{"compound": "AlAsO4", "space_group": "P3221", "method": "GGA-PBEsol", "ρ_calc [g cm⁻³]": 3.304, "mean distance to the closest neighbouring atom [Å]": 1.706, "unit-cell edge length a [Å]": 5.050, "cell parameter along the c axis [Å]": 11.33, "mean bond length between the As site and its 4 nearest neighbours [Å]": 1.697, "experiment": "density = 3.36 g/cm³ (trigonal, 293 K, X-ray density), a = 5.03, c = 11.234 Å (diffraction)"}
{"compound": "CO4Sn", "space_group": "C2", "method": "GGA-PBE", "ρ_calc [g cm⁻³]": 3.978, "mean distance to the closest neighbouring atom [Å]": 1.534, "unit-cell edge length a [Å]": 4.735, "unit-cell parameter b [Å]": 8.292, "cell parameter along the c axis [Å]": 8.290, "conventional unit cell angle β [°]": 92.74}
{"compound": "Fe5NiO8", "space_group": "R-3m", "system": "+1.5% biaxial strain in the (10-10) plane", "method": "GGA-PBE", "remark": "not the ground state; doubtful: the run may have ended in a false, metastable or unconverged electronic or spin state", "ρ_calc [g cm⁻³]": 5.540, "mean distance to the closest neighbouring atom [Å]": 1.938, "minimum first-shell distance around Fe [Å]": 1.927, "maximum first-shell Fe–neighbour separation r_max [Å]": 1.999, "relative change in the (10-10) interplanar spacing [%]": -1.714}
{"compound": "ordered Mg0.5Zn0.5Te", "space_group": "Cmmm", "method": "GGA-PBE", "ρ_calc [g cm⁻³]": 4.272, "mean distance to the closest neighbouring atom [Å]": 2.709, "unit-cell edge length a [Å]": 10.79, "unit-cell parameter b [Å]": 11.06, "cell parameter along the c axis [Å]": 4.492, "mean bond length between the Te site and its 4 nearest neighbours [Å]": 2.750}